When MnTaMoIr (F-43m) is calculated with GGA-PBEsol, the V/N is 14.8 Å^3/atom.
When MoRu₅ (Cmmm) (under biaxial strain of +1% in the (001) plane) is calculated with PET-OMat-S (machine-learned potential), the E(ε) − E(0) is 3.160 meV atom⁻¹ and the average in-plane normal stress (+ tensile, − compressive) is 3.554 GPa.
We ran MS1 on In₂Ga₂SSe₅ (Cm) and found that its hole effective mass (harmonic mean over directions) is 0.579 m_e.
When Co₄PtCu (P6̄) is calculated with HSE (remark: doubtful: it includes the strain energy of another functional's geometry), the formation energy from the elements is -0.07 eV/atom.
We ran r²SCAN on CsCl-type CoSi (under biaxial strain of -3% in the (001) plane) and found that its density is 6.973 g/cm^3, its mean nearest-neighbour distance is 2.382 Å, its shortest Co nearest-neighbour distance is 2.382 Å, its maximum distance from Co to its first-shell neighbors is 2.382 Å and its (001) out-of-plane strain is 4.495 %. When unstrained CoSi (P213) is measured, the density is 6.58 g/cm³.
We ran SOGGA on YHfNi₂ (P4/mmm) and found that its V/N is 16.9 Å^3/atom.
We ran r²SCAN on TaMoAsBi (Imm2) and found that its density is 10.78 g/cm^3, its mean nearest-neighbour distance is 2.736 Å, its unit cell dimension a is 3.193 Å, its lattice parameter b is 4.006 Å, its unit-cell parameter c is 13.51 Å and its mean distance d_avg of the 6 nearest atoms from the Bi site is 3.155 Å.
When Ca2CdPSb (Cmc21) (+1% uniaxial strain along [100], other dimensions held) is calculated with HSE, the theoretical smallest direct gap is 1.406 eV.
We ran r²SCAN on Cr2Zn2CoNi (Amm2) and found that its density is 8.434 g/cm^3, its mean nearest-neighbour distance is 2.370 Å, its unit cell dimension a is 3.730 Å, its lattice parameter b is 3.806 Å, its unit-cell parameter c is 9.773 Å and its mean distance d_avg of the 12 nearest atoms from the Zn site is 2.598 Å.
When Cs₂BaCdAs₂ (C2) is calculated with GGA-PBEsol, the formation energy from the elements is -0.58 eV/atom.
When Mn₃C (Pnma) is calculated with r²SCAN, the density of states N(E) averaged over approximately E_F ± 0.4 eV is 1.092 states/eV per atom.
We ran r²SCAN on YScMg₆ (P4/mmm) and found that its V/N is 24.0 Å^3/atom.
We ran GGA-PBEsol on ScZnAlSn (Pmmm) (remark: without LO-TO splitting) and found that its top zone-centre optical mode is 296 1/cm.
We ran GGA-PBEsol on Sn₃Zn₃Se₅Te (P3m1) (remark: without LO-TO splitting) and found that its top zone-centre optical mode is 214 1/cm.
We ran GGA-PBEsol on cubic perovskite BaFeO₃ (under uniaxial strain of -1.2% in the [001] direction) and found that its density of states N(E) averaged over approximately E_F ± 0.2 eV is 0.222 states/eV per atom, its spin polarization near the Fermi level is -18.77 %, its maximum atom-resolved spin moment is 2.695 Bohr magnetons, its E(ε) − E(0) is 1.126 meV atom⁻¹ and its σ (uniaxial, tension positive) is -2.550 GPa.
We ran PET-OMat-S (machine-learned potential) on MgZrCo2 (Fm-3m) (+4.5% biaxial strain in the (110) plane) and found that its V/N is 15.4 Å^3/atom.
We ran GW (G0W0 from HSE06) on Cl (Cmce) and found that its theoretical smallest direct gap is 7.038 eV.
When Sr₂Ca₄SeTe₅ (C2/m) (+2% uniaxial deformation along [010], cell otherwise fixed) is calculated with HSE, the theoretical bandgap energy is 2.38 eV.
We ran r²SCAN on YAlO₃ (Pnma) (under biaxial strain of +1% in the (001) plane) and found that its V/N is 10.3 Å^3/atom. In experiments on unstrained YAlO3 (P63/mmc), the volume is 12.34 Å³/atom (diffraction).
When Ta₂Nb₂MoP₅ (P6̄m2) (under uniaxial strain of -2.25% in the [112̄0] direction) is calculated with r²SCAN, the unit cell dimension a is 3.302 Å, the unit-cell parameter c is 33.09 Å, the density is 8.610 g/cm^3, the mean nearest-neighbour distance is 2.503 Å, the shortest Ta nearest-neighbour distance is 2.518 Å and the maximum distance from Ta to its first-shell neighbors is 2.535 Å.
We ran r2SCAN-L on La2HfRh4Ge3 (P-4m2) (+2% biaxial strain in the (100) plane, other dimensions held) and found that its density of states N(E) averaged over approximately E_F ± 0.2 eV is 0.555 states/eV per atom.
We ran GGA-PBEsol on Mo₅Ge (Cmmm) (remark: doubtful: the average over energy may be far from the value at the Fermi level itself, and can even change the other way) and found that its density of states N(E) averaged over approximately E_F ± 0.2 eV is 0.824 states/eV per atom.
We ran GGA-PBEsol on MgGaF₅ (P1̄) (remark: doubtful) and found that its hole effective mass (harmonic mean over directions) is 3.540 m_e and its polycrystalline Poisson's ratio ν (Hill average) is 0.180.
When Cs₂AgCuTe₂ (P6̄m2) is calculated with SevenNet-0 (machine-learned potential), the incompressibility is 19 GPa.
When PbSe (I4/mmm) is calculated with OFR2, the median of the optical transition energies is 2.838 eV.
When C₆H₆Se₆ (P2₁/c) (lattice fixed to that of C₆H₆S₆) is calculated with rVV10, the hole effective mass (harmonic mean over directions) is 1.094 m_e.
When CsCuAs (C2/m) is calculated with PET-OMAD-S (machine-learned potential), the formation energy from the elements is -0.27 eV/atom.
We ran r2SCAN+rVV10 on CdSnSeTe (P6₃mc) and found that its unit cell dimension a is 4.258 Å, its unit-cell parameter c is 16.90 Å, its density is 5.479 g/cm^3 and its mean nearest-neighbour distance is 2.755 Å.
We ran r²SCAN on Pt₂Pd₅ (C2/m) and found that its shortest Pd nearest-neighbour distance is 2.751 Å and its maximum distance from Pd to its first-shell neighbors is 2.800 Å.
When CsSrP (P4/nmm) is calculated with GGA-PBEsol, the incompressibility is 21 GPa.
We ran GGA-PBEsol on AgBC₄As₄ (P4̄3m) (remark: doubtful) and found that its hole effective mass (harmonic mean over directions) is 2.090 m_e.
We ran rev-vdW-DF2 on Fe₂Al₃ (I4/mmm) and found that its V/N is 12.3 Å^3/atom.